Simulation summary

1. AsSbSeTe2 (space group R3m, no. 160): DFT (LDA) volume 27.4 Å³/atom
2. Cd2Hg3ZnTe6 (space group P3m1, no. 156), P3m1 order with 40% unlike pairs: DFT-r2SCAN volume 34.3 Å³/atom
3. Pb3Sn2S2Se3 (space group R3m, no. 160): WC (remark: doubtful: it includes the strain energy of another functional's geometry) energy of formation -0.51 eV/atom
4. BaCrSb2 (space group I4/mmm), +1.6% uniaxial strain along [001]: DFT-PBEsol lattice constant a 4.300 Å, lattice constant c 25.03 Å, density 6.211 g/cm³, mean distance to the nearest neighbour 2.986 Å, shortest distance from Sb to its first shell of neighbours 2.703 Å, longest distance from Sb to its first shell of neighbours 3.041 Å
5. zinc-blende Si0.5Ge0.5 (space group F-43m, no. 216): DFT (LDA) bulk modulus 85 GPa
6. AgCuAl2 (space group Pmm2, no. 25), +1.5% uniaxial strain along [001]: EAM (force field) (remark: doubtful: it relaxed to a cell whose proportions differ from the given one's by over 8%) energy relative to the unstrained cell 1.233 meV/atom, uniaxial stress, positive in tension 1.668 GPa
7. VCoSi (space group Pnma, no. 62): rVV10 volume 12.2 Å³/atom; vs expt.: volume 12.23 Å³/atom (293 K, diffraction)
8. corundum-type Mg4Ta2O9 (space group P-3c1): DFT-PBE energy of formation -2.82 eV/atom
9. MgSnGe2Sb4 (space group Cm, no. 8), +3% uniaxial strain along [010]: DFT-r2SCAN (remark: doubtful) energy relative to the unstrained cell 4.173 meV/atom
10. ordered Si0.0625Ge0.9375 (space group P3m1, no. 156), +1% biaxial strain in the (0001) plane: SevenNet-l3i5 (machine-learned potential) energy relative to the unstrained cell 1.624 meV/atom, mean in-plane stress, positive in tension 1.079 GPa
11. MgEu4Ni (space group F-43m, no. 216): PBE+U largest spin moment on one atom 6.850 μB
12. CeCu2SiGe (space group I4mm), -1.6% biaxial strain in the (100) plane: DFT-PBEsol volume 15.9 Å³/atom
13. barium aluminum niobate (space group P4/mmm, no. 123): DFT-PBE density 6.149 g/cm³, mean distance to the nearest neighbour 2.152 Å, lattice constant a 4.043 Å, lattice constant c 8.103 Å, mean distance from the Nb site to its 6 nearest neighbours 2.008 Å
14. In3AlN4 (space group P3m1): PET-OMAD-S (machine-learned potential) elastic constant C44 47.65 GPa, Poisson's ratio (Hill average) 0.327, Vickers hardness (empirical estimate) 8.458 GPa, longitudinal speed of sound in a polycrystal 5.906 km/s, transverse speed of sound in a polycrystal 2.998 km/s, elastic Debye temperature 412.7 K
15. Mo3ReS8 (space group P-6m2, no. 187), -3.6% biaxial strain in the (0001) plane: GFN1-xTB (tight binding) (remark: doubtful: it relaxed to a cell whose proportions differ from the given one's by over 8%) theoretical band gap 0.00 eV
16. Mg2ZrSnO6 (space group Fm-3m): rigid-ion Morse (force field) lowest optical phonon at the zone centre (negative if imaginary) -245.1 cm⁻¹
17. InGaAlP3 (space group P3m1, no. 156): DFT-PBEsol volume 21.9 Å³/atom
18. ordered AgIn0.5Ga0.5Te2 (space group Ama2, no. 40): PW91 density of states within about 0.4 eV of the Fermi level 0.204 states/eV per atom
19. MgZn4O5 (space group C2/m), +0.75% uniaxial strain along [001]: DFT-r2SCAN volume 9.7 Å³/atom
20. GaB2N3 (space group Fmm2, no. 42): rVV10 (remark: without LO-TO splitting) top optical phonon 1184 cm-1
21. Ti2NbVO8 (space group Immm, no. 71), -2.4% biaxial strain in the (010) plane: PBE+rVV10L net moment 0.17 μB/atom
22. ordered Hf0.25Zr0.25Ti0.5O2 (space group C2/m, no. 12), +1% biaxial strain in the (100) plane: DFT-PBEsol theoretical band gap 2.10 eV
23. α-PbO2-type germania (space group Pbcn, no. 60): DFT-PBEsol theoretical band gap 1.45 eV; vs expt.: GeO2 (amorphous): optical gap 5.6 eV (absorption edge, fused glass)
24. chalcopyrite zinc germanium phosphide (space group I-42d, no. 122), +1% uniaxial strain along [001]: optB88-vdW mean electron mass 0.08 m_e